First-principles data

- MgLi₂SiS₄ (I-42m): PBEsol bulk modulus 46 GPa
- V₂Rh₃Pt (Cmmm): MACE-MPA-0 (machine-learned potential) bulk modulus 237 GPa
- sodium zinc fluoride (R3c): LDA bulk modulus 96 GPa; vs experiment: NaZnF3 (Pnma): bulk modulus 64.98 GPa (powder, synchrotron X-ray diffraction in a diamond anvil cell)
- Ga₄AsBi₃ (P-43m): PBEsol bulk modulus 47 GPa
- SrCd₂As₂ (P-3m1): r2SCAN bulk modulus 53 GPa
- MgY₅Mn₃Ni₃ (Imm2): MACE-MPA-0 (machine-learned potential) bulk modulus 56 GPa
- Nb₂Rh₂AlSb (I-42d), fixed Nb₂Rh₂InSb cell: PET-OMAD-S (machine-learned potential) bulk modulus 126 GPa
- Cd₃ZnS₂Te₂ (Pmm2): PBEsol bulk modulus 53 GPa